HSE06 predicts that Ba4PbO5 (space group I4) (+3% biaxial strain in the (001) plane) has a calculated minimum direct band gap of 3.934 eV.

HSE06 predicts that Ta$_{3}$S$_{2}$ (space group #139) has a DOS near E$_{F}$ (about ±0.2 eV) of 0.377 states/eV per atom.

HSE06 gives Ca$_{3}$SnSe$_{4}$ (space group #123) (under 1 GPa) a volumetric strain of -1.858 %.

r2SCAN predicts that α-SnS (space group Pnma) (at 1.5 GPa) has an incompressibility of 36 GPa. Experimentally, SnS (Pnma) has a bulk modulus of 36.6 GPa (synchrotron powder XRD under pressure).